DFT results

Within DFT-r2SCAN, tetragonal Y$_3$Ge$_6$N$_{11}$ (space group P4bm) is found to have a theoretical E$_g$ of 3.3 eV.
Within HSE06@PBE, monoclinic ordered Al$_{1.5}$Ga$_{0.5}$O$_3$ (space group Cm) ((010) biaxial strain, ε = -3%) is found to have a theoretical E$_g$ of 6.1 eV. Measurements on Al1.5Ga0.5O3 (alloy, R-3c) find a band gap of 7.88 eV (film, XPS energy-loss onset).
monoclinic hafnium(IV) oxide (under an applied pressure of 9 GPa) was studied in DFT-PBEsol, where its volume per atom equals 11 Å3/atom. As measured, HfO2 (P21/c) at ambient pressure has a volume of 11.53 Å³/atom (diffraction).
Within PET-OMat-S (machine-learned potential), cubic tantalum(IV) carbide (space group Fm$\bar{3}$m) (in the unit cell of VC) is found to have a shear modulus (VRH average) of 268.7 GPa, a polycrystalline Young's modulus (Hill) of 725.0 GPa, a C11 of 1675 GPa, a C12 of 364.2 GPa, a C44 of 133.0 GPa and a Hill-averaged Poisson ratio of 0.349. In experiments on unstrained TaC (B1, Fm-3m), the shear modulus is 220 GPa (300 K). In experiments on unstrained TaC (face centered cubic, Fm-3m), the Poisson's ratio is 0.24. In experiments on unstrained TaC (face-centered cubic, Fm-3m), the Young's modulus is 537 GPa.